DFT results

- open-framework Si (Si24) (Cmcm), +3% biaxial strain in the (100) plane, other dimensions held: HSE06@PBE calculated Eg^dir 1.299 eV; vs lab value: unstrained Si (Cmcm): smallest direct gap = 1.51 eV (single crystal, optical absorption)